When CrB2 (P6/mmm) is measured, the band gap is 0 eV (a metal, no gap). OFR2 predicts that hexagonal chromium diboride in #194 has a computed band-gap energy of 0.00 eV.

r2SCAN meta-GGA gives rhombohedral Mo3Si4C7 in #160 an electronic DOS in a window of about ±0.4 eV centered on the Fermi energy of 0.348 states/eV per atom.

DFT-LDA predicts that SiS2 in Pna21 has an energy relative to the I-42d phase of 23.48 meV atom⁻¹.

HSE06 hybrid DFT gives tetragonal SrPdGe3 in #107 (at 5 GPa) a lowest zone-center optical phonon frequency (negative if imaginary) of 98.40 cm⁻¹.

rVV10 gives SnS2 in Pnnm a volume per atom of 27.2 Å³/atom.

Experiment gives TaB2 (P6/mmm) a formation enthalpy of -209.3 kJ/mol (298 K). MACE-MPA-0 (machine-learned potential) gives orthorhombic tantalum diboride in #59 an E_f of -0.37 eV atom⁻¹.

N12-SX gives cubic Ba2SnBiO6 in #225 a computed band-gap energy of 0.00 eV.

rev-vdW-DF2 predicts that WSSe in R3m (+1.5% biaxial strain in the (0001) plane, other dimensions held) has a lowest zone-center optical phonon frequency (negative if imaginary) of 197.0 cm⁻¹.

Experimentally, unstrained NiAl (CsCl structure, Pm-3m) has a band gap of 0 eV (metallic, no gap). optB88-vdW gives B2 nickel monoaluminide in #221 (+2% uniaxial strain along [110]) a computed band-gap energy of 0.00 eV.

r2SCAN meta-GGA gives trigonal Ga3Al2BN6 in #156 (remark: without LO-TO splitting) a highest-frequency Γ mode without LO–TO splitting of 1136 cm⁻¹.

r2SCAN meta-GGA gives orthorhombic ordered HgPbS0.5Se0.5Te in #35 a volume per atom of 36.5 Å³/atom.

PET-OMat-S (machine-learned potential) gives hexagonal Sc2AsSe in #194 a G_Hill of 50.54 GPa, a polycrystalline Young's modulus (Hill) of 125.1 GPa, a second-order elastic constant C11 of 133.1 GPa, a second-order elastic constant C12 of 46.02 GPa, a second-order elastic constant C13 of 52.62 GPa and a second-order elastic constant C33 of 146.6 GPa.

r2SCAN meta-GGA gives tetragonal YIn4P5 in #119 a mass density of 4.346 g/cm3, an average nearest-neighbor distance ⟨dNN⟩ of 2.581 Å, a lattice parameter a of 4.223 Å, a lattice parameter c of 30.12 Å and an average nearest-neighbor distance at the 4-coordinate P site of 2.595 Å.

MACE-MPA-0 (machine-learned potential) gives tetragonal LaRuCoAs2 in #119 an E_f of -0.74 eV atom⁻¹.

MS-PBEl predicts that Sc2O in P-3m1 has a volume per atom of 16.0 Å³/atom.

DFT-LDA predicts that MgBeZnSe3 in P3m1 (+2.4% shear strain between [1-100] and [0001]) has a computed lowest direct bandgap of 1.904 eV.

HSE06 hybrid DFT gives Ga3BN2P2 in P-4m2 a computed band-gap energy of 1.08 eV.

HSE06 hybrid DFT gives rhombohedral ordered Cd0.8Hg0.2Se0.2Te0.8 in #160 a computed band-gap energy of 0.77 eV.

r2SCAN meta-GGA predicts that tetragonal VRuTaO6 in #102 (remark: doubtful) has a volume per atom of 10.7 Å³/atom.

GGA-PBEsol gives PtNiCuAl3 in P3m1 (-2.4% uniaxial strain along [1-100]) a volume per atom of 12.9 Å³/atom.

PET-OMat-S (machine-learned potential) gives monoclinic Ca4Ni3PtGa2 in #8 an E_f of -0.52 eV atom⁻¹.

GGA-PBEsol gives monoclinic Na5HBr3F in #8 an electron band mass of 0.76 m0.

optB88-vdW gives NbZrTa2N4 in Pmm2 a volume per atom of 11.1 Å³/atom.

rVV10 gives tetragonal ScIn2Al in #123 an E_f of -0.25 eV atom⁻¹.